compound, space group, expt., functional, result
Co20B7, I4, -, DFT-r2SCAN, density 8.30 g/cm³; energy above competing phases 70 meV/atom; cohesive energy 5.18 eV/atom; states at Fermi level 0.57 per eV per atom
defect chalcopyrite cadmium thioaluminate, I-4, volume 22.82 Å³/atom (diffraction), DFT-r2SCAN, volume 22.7 Å³ per atom
ZnLiNaB₂O₅, P-1, -, DFT-HSE06, computed least direct gap 5.75 eV
Al₂Zn₁₆Mg₁₅Si₃₁P₆₄, C2, -, LAK, net moment 0.00 μB per atom